Computed values

DFT (PBEsol) gives In₄NPAs₂ (P1, no. 1) a volume of 23.8 Å³/atom. DFT (r2SCAN) predicts that K2Ag2SiGeO6 (C2) has a volume of 14.5 Å³/atom. MACE-MPA-0 (machine-learned potential) gives Mn₁₂Si₃Ge (Pm-3m, no. 221) a volume of 11.1 Å³/atom. PET-OMat-S (machine-learned potential) predicts that CuPt (P4/mmm, no. 123) has a volume of 13.8 Å³/atom. DFT (PBEsol) predicts that ThPTe (P4/nmm) has a volume of 25.3 Å³/atom. PET-OMAD-S (machine-learned potential) predicts that Lu₄Ag₂LiCuS₈ (Cm, no. 8) has a volume of 20.4 Å³/atom. r²SCAN+rVV10 gives GeSi5 (P3m1) a volume of 20.4 Å³/atom. DFT (r2SCAN) predicts that LiSc₂Pt (Fm-3m, no. 225) has a volume of 17.9 Å³/atom. When SiO2 (Cc) is measured, the volume is 14.74 Å³/atom (diffraction). MACE-MPA-0 (machine-learned potential) predicts that SiO₂ (Cc, no. 9) has a volume of 15.8 Å³/atom. DFT (PBE) gives In₄PAs₂Sb (Pmm2, no. 25) a volume of 30.4 Å³/atom. DFT (PBEsol) gives Sn₃Ge (C2/c, no. 15) a volume of 24.8 Å³/atom. DFT (PBEsol) predicts that InGaN₂ (P3m1, no. 156) has a volume of 13.4 Å³/atom. MACE-MPA-0 (machine-learned potential) predicts that Ti₂CO (R-3m, no. 166) has a volume of 10.1 Å³/atom. DFT (PBEsol) gives Zr₃WO₈ (P-4m2, no. 115) a volume of 10.6 Å³/atom. In the lab, LiCu2P2 (I4/mmm) shows a volume of 14.43 Å³/atom (diffraction). DFT (PBE) predicts that LiCu₂P₂ (I4/mmm, no. 139) has a volume of 14.6 Å³/atom. Measurements on NaLiCO3 (P1) find a volume of 10.78 Å³/atom (295 K, diffraction). MACE-MPA-0+D3(BJ) (machine-learned potential) gives NaLiCO3 (C2/m) a volume of 10.8 Å³/atom.